Mn2Co3Zn (P-3m1)
functional: r²SCAN
V/N: 11.8 Å3/atom

TiTa2NiAl8 (Fmmm), Fmmm site ordering, fraction of unlike pairs = 80%
functional: PBEsol
V/N: 15.2 Å3/atom

C17H22B10 (P-1), under 1.5 GPa
functional: HSE06+D3(BJ)
V/N: 8.2 Å3/atom
expt.: C17H22B10 (P-1) at ambient pressure: volume 9.63 Å³/atom (293 K, diffraction)

CTe2 (Pbcn), under 0.5 GPa
functional: r²SCAN+D3(BJ)
V/N: 32.8 Å3/atom